Computed values

* Ta₂O₅ (tantala) (Pmm2), at 20 GPa: PET-OMat-S (machine-learned potential) volume per atom 11.7 Å³/atom [experiment: Ta2O5 (Pmmm) at ambient pressure: volume = 12.73 Å³/atom (diffraction)]
* Na3VO4 (I-42m): r2SCAN meta-GGA calculated minimum direct band gap 4.509 eV